When SiO$_2$ in #182 (+2.4% uniaxial strain along [0001], other dimensions held) is calculated with GGA-PBEsol (remark: without LO-TO splitting), the highest phonon wavenumber at q = 0 (without LO–TO splitting) is 1180 cm⁻¹. As measured, unstrained SiO2 (rutile (stishovite), P42/mnm) has a highest zone-centre phonon of 967 cm⁻¹ (Raman scattering).